Calculated properties

formula  space group  system  measured  method  remark  result
ScRhS  F-43m  -  -  GGA-PBEsol  -  wavenumber of the lowest-lying optical phonon at the Brillouin zone centre (negative if imaginary) 191.8 cm^-1
MnCoZn4  P4/mmm  -  -  HSE06  -  N(E) within ~0.2 eV of E$_{F}$ 0.259 states/eV per atom; spin polarisation near the Fermi level -22.48 %
ReAg$_{8}$  I4/mmm, tetragonal  -  -  MACE-MPA-0 (machine-learned potential)  -  Voigt–Reuss–Hill shear modulus 33.90 GPa; Young's modulus E in the Hill approximation 91.12 GPa; single-crystal elastic constant C11 148.0 GPa; single-crystal elastic constant C12 55.07 GPa; single-crystal elastic constant C13 87.55 GPa; single-crystal elastic constant C33 119.9 GPa
Ti$_{2}$WB$_{2}$  P4/mbm, tetragonal  -  -  r²SCAN  -  N(E) within ~0.2 eV of E$_{F}$ 0.429 states/eV per atom
Sr$_{2}$FeCuO$_{6}$  R$\bar{3}$, rhombohedral  -  -  AM05  -  magnetization M 0.36 μ_B/atom
Hf$_{4}$CN$_{2}$  I$\bar{4}$m2, tetragonal  -  -  PET-MAD-S 1.6 (machine-learned potential)  -  K$_{0}$ 192 GPa
BiSbSe$_{3}$  R3m, rhombohedral  at 3 GPa  -  rVV10  -  wavenumber of the lowest-lying optical phonon at the Brillouin zone centre (negative if imaginary) 50.29 cm^-1
SrCaCd  P4/nmm, tetragonal  -  -  HSE06  -  wavenumber of the lowest-lying optical phonon at the Brillouin zone centre (negative if imaginary) 55.13 cm^-1
Na$_{2}$CdSnBr$_{6}$  R3, rhombohedral  -  -  PET-MAD-S 1.6 (machine-learned potential)  -  mean atomic volume 30.8 Å³/atom
Ga$_{3}$B$_{2}$Sb$_{5}$  Imm2, orthorhombic  -  -  r2SCAN+rVV10  doubtful: it includes the strain energy of another functional's geometry  E$_{form}$ 0.10 eV/atom
CaRu$_{2}$Al$_{3}$  P4/mmm, tetragonal  -  -  r2SCAN+rVV10  -  mean atomic volume 16.3 Å³/atom
Ga6P2AsSb3  P3m1  -  -  PET-MAD-S 1.6 (machine-learned potential)  without LO-TO splitting  highest-frequency Γ mode without LO–TO splitting 356 cm^-1
BeZnSnPbBi4  I-4  -  -  vdW-DF2  -  N(E) within ~0.2 eV of E$_{F}$ 0.271 states/eV per atom
MnIrTe  F$\bar{4}$3m, cubic  -  -  optB88-vdW  without LO-TO splitting  highest-frequency Γ mode without LO–TO splitting 163 cm^-1
Zr$_{2}$HfTi$_{3}$O$_{2}$  Imm2, orthorhombic  -  -  r²SCAN  -  calculated density 7.206 g/cm^3; mean nearest-neighbour distance 2.162 Å; lattice parameter a 4.726 Å; unit cell dimension b 6.124 Å; c-axis length 8.544 Å; mean separation ⟨d⟩ between titanium and its 2 closest neighbors 2.097 Å
ZnAl2S4  R-3m  -  ZnAl2S4 (spinel, Fd-3m): band gap 3.42 eV  DD-r2SCANH  -  calculated E$_{g}$ 3.07 eV
TiHg  Pmma  -  -  GGA-PBEsol  -  magnetization M 0.55 μ_B/atom
YNi$_{4}$Sn  Cmmm, orthorhombic  -  -  OFR2  -  mean atomic volume 14.8 Å³/atom
K$_{2}$CuAuO$_{4}$  Amm2, orthorhombic  -  -  r²SCAN  -  wavenumber of the lowest-lying optical phonon at the Brillouin zone centre (negative if imaginary) 83.75 cm^-1
Ga$_{2}$AlP$_{2}$Sb  P3m1, trigonal  at 6 GPa  -  GGA-PBEsol  without LO-TO splitting  highest-frequency Γ mode without LO–TO splitting 450 cm^-1
BaEu$_{4}$Li  P4/mmm, tetragonal  -  -  SevenNet-l3i5 (machine-learned potential)  without LO-TO splitting  highest-frequency Γ mode without LO–TO splitting 219 cm^-1
CuAgZnSnS$_{4}$  I$\bar{4}$, tetragonal  -  -  WC  doubtful: it includes the strain energy of another functional's geometry  mixing energy relative to Cu$_{2}$ZnSnS$_{4}$ and Ag$_{2}$ZnSnS$_{4}$ in the I$\bar{4}$ structure 8.609 meV atom⁻¹
NaCl-type BaTe  -  -  volume 42.62 Å³/atom (diffraction)  PET-MAD-S 1.6 (machine-learned potential)  -  mean atomic volume 43.7 Å³/atom
Ag2B2TeS2Se  C2  -  -  M08-SO  -  calculated E$_{g}$ 4.12 eV